{"compound": "HfB2O5", "space_group": "P21", "system": "temperature: 300", "method": "Boltzmann equation in the hybrid HSE06", "average lattice thermal conductivity at 300 K from the Boltzmann transport equation (HSE06) [W/m·K]": 14.70, "HSE06 lattice thermal conductivity along the least conductive direction at 300 K [W/m·K]": 10.0, "lattice thermal conductivity anisotropy ratio κ_max/κ_min at 300 K (BTE, HSE06)": 1.74, "mean relative phonon linewidth at 300 K (BTE, HSE06) [%]": 0.94, "fractional contribution of the wave-like channel to κ_ph at T = 300 K (BTE, HSE06 force constants) [%]": 1.86}
{"compound": "orthorhombic SiPS", "space_group": "Pnma", "system": "temperature: 300", "method": "Boltzmann equation in the hybrid HSE06", "average lattice thermal conductivity at 300 K from the Boltzmann transport equation (HSE06) [W/m·K]": 20.20, "HSE06 lattice thermal conductivity along the least conductive direction at 300 K [W/m·K]": 6.48, "maximum-to-minimum directional phonon thermal conductivity ratio at 300 K from HSE06": 6.9, "mean relative phonon linewidth at 300 K (HSE06) [%]": 0.5, "fractional contribution of the wave-like channel to κ_ph at T = 300 K (BTE, HSE06 force constants) [%]": 0.72}
{"compound": "monoclinic Nb4Cu2O11", "space_group": "Cc", "system": "temperature: 300", "method": "Boltzmann equation in the hybrid HSE06", "average lattice thermal conductivity at 300 K from the Boltzmann transport equation (HSE06) [W/m·K]": 2.21, "smallest principal value of the HSE06 BTE lattice thermal conductivity tensor at 300 K [W/m·K]": 1.66, "lattice thermal conductivity anisotropy ratio κ_max/κ_min at 300 K (BTE, HSE06)": 1.62, "mean relative phonon linewidth at 300 K (BTE, HSE06) [%]": 3.06, "fractional contribution of the wave-like channel to κ_ph at T = 300 K (BTE, HSE06 force constants) [%]": 35.29}
{"compound": "hexagonal ordered W0.5Mo0.5S2", "space_group": "P-6m2", "system": "temperature: 300", "method": "Boltzmann equation in the hybrid HSE06+D3", "average lattice thermal conductivity at 300 K from the Boltzmann transport equation (HSE06) [W/m·K]": 110.24, "smallest principal value of the HSE06 BTE lattice thermal conductivity tensor at 300 K [W/m·K]": 4.19, "lattice thermal conductivity anisotropy ratio κ_max/κ_min at 300 K (BTE, HSE06)": 38.95, "mean relative phonon linewidth at 300 K (BTE, HSE06) [%]": 0.10, "fractional contribution of the wave-like channel to κ_ph at T = 300 K (BTE, HSE06 force constants) [%]": 0.00}
{"compound": "monoclinic WScO4", "space_group": "C2/m", "system": "temperature: 300", "method": "Boltzmann equation in the hybrid HSE06", "average lattice thermal conductivity at 300 K from the Boltzmann transport equation (HSE06) [W/m·K]": 14.50, "smallest principal value of the HSE06 BTE lattice thermal conductivity tensor at 300 K [W/m·K]": 7.12, "lattice thermal conductivity anisotropy ratio κ_max/κ_min at 300 K (BTE, HSE06)": 3.20, "mean relative phonon linewidth at 300 K (BTE, HSE06) [%]": 1.54, "fractional contribution of the wave-like channel to κ_ph at T = 300 K (BTE, HSE06 force constants) [%]": 3.70}
{"compound": "monoclinic Ge3P5", "space_group": "C2/m", "system": "temperature: 300", "method": "Boltzmann equation in the hybrid HSE06", "average lattice thermal conductivity at 300 K from the Boltzmann transport equation (HSE06) [W/m·K]": 21.62, "smallest principal value of the HSE06 BTE lattice thermal conductivity tensor at 300 K [W/m·K]": 3.12, "lattice thermal conductivity anisotropy ratio κ_max/κ_min at 300 K (BTE, HSE06)": 15.53, "mean relative phonon linewidth at 300 K (BTE, HSE06) [%]": 0.37, "fractional contribution of the wave-like channel to κ_ph at T = 300 K (BTE, HSE06 force constants) [%]": 0.32}
{"compound": "monoclinic GeO2", "space_group": "P2/m", "system": "temperature: 300", "method": "Boltzmann equation in the hybrid HSE06", "average lattice thermal conductivity at 300 K from the Boltzmann transport equation (HSE06) [W/m·K]": 26.18, "HSE06 lattice thermal conductivity along the least conductive direction at 300 K [W/m·K]": 15.93, "maximum-to-minimum directional phonon thermal conductivity ratio at 300 K from HSE06": 2.7, "mean relative phonon linewidth at 300 K (HSE06) [%]": 1.0, "fractional contribution of the wave-like channel to κ_ph at T = 300 K (BTE, HSE06 force constants) [%]": 2.90, "observed": "GeO2 (P42/mnm): thermal conductivity = 52.9 W/(m K) (film, 1100 nm, along c, 300 K, time-domain thermoreflectance)"}
{"compound": "trigonal Al4Co2O9", "space_group": "P-3c1", "system": "temperature: 300", "method": "Boltzmann equation in the hybrid HSE06", "average lattice thermal conductivity at 300 K from the Boltzmann transport equation (HSE06) [W/m·K]": 34.95, "HSE06 lattice thermal conductivity along the least conductive direction at 300 K [W/m·K]": 34.8, "lattice thermal conductivity anisotropy ratio κ_max/κ_min at 300 K (BTE, HSE06)": 1.02, "mean relative phonon linewidth at 300 K (BTE, HSE06) [%]": 0.53, "fractional contribution of the wave-like channel to κ_ph at T = 300 K (BTE, HSE06 force constants) [%]": 1.72}
{"compound": "tetragonal Cd2CuTlSb2Se4S2", "space_group": "I-42m", "system": "temperature: 300", "method": "Boltzmann equation in the hybrid HSE06", "average lattice thermal conductivity at 300 K from the Boltzmann transport equation (HSE06) [W/m·K]": 0.28, "smallest principal value of the HSE06 BTE lattice thermal conductivity tensor at 300 K [W/m·K]": 0.27, "lattice thermal conductivity anisotropy ratio κ_max/κ_min at 300 K (BTE, HSE06)": 1.15, "mean relative phonon linewidth at 300 K (HSE06) [%]": 6.7, "proportion of κ_lat carried by interband phonon tunnelling at 300 K in HSE06 [%]": 54}
{"compound": "hexagonal La4BaSi3O13", "space_group": "P63", "system": "temperature: 300", "method": "Boltzmann equation in the hybrid HSE06", "average lattice thermal conductivity at 300 K from the Boltzmann transport equation (HSE06) [W/m·K]": 1.46, "smallest principal value of the HSE06 BTE lattice thermal conductivity tensor at 300 K [W/m·K]": 1.45, "lattice thermal conductivity anisotropy ratio κ_max/κ_min at 300 K (BTE, HSE06)": 1.02, "mean relative phonon linewidth at 300 K (HSE06) [%]": 3.7, "fractional contribution of the wave-like channel to κ_ph at T = 300 K (BTE, HSE06 force constants) [%]": 32.87}
{"compound": "rhombohedral WBO3", "space_group": "R-3c", "system": "temperature: 300", "method": "Boltzmann equation in the hybrid HSE06", "remark": "without scattering by spins", "average lattice thermal conductivity at 300 K from the Boltzmann transport equation (HSE06) [W/m·K]": 28.59, "smallest principal value of the HSE06 BTE lattice thermal conductivity tensor at 300 K [W/m·K]": 28.31, "lattice thermal conductivity anisotropy ratio κ_max/κ_min at 300 K (BTE, HSE06)": 1.02}
{"compound": "monoclinic Ta2O5", "space_group": "C2/c", "system": "temperature: 300", "method": "Boltzmann equation in the hybrid HSE06", "average lattice thermal conductivity at 300 K from the Boltzmann transport equation (HSE06) [W/m·K]": 9.15, "smallest principal value of the HSE06 BTE lattice thermal conductivity tensor at 300 K [W/m·K]": 2.56, "lattice thermal conductivity anisotropy ratio κ_max/κ_min at 300 K (BTE, HSE06)": 4.95, "mean relative phonon linewidth at 300 K (BTE, HSE06) [%]": 2.54, "fractional contribution of the wave-like channel to κ_ph at T = 300 K (BTE, HSE06 force constants) [%]": 8.89, "observed": "Ta2O5 (phase not stated): thermal conductivity = 0.2 W/(m K) (thin film coating, photothermal displacement)"}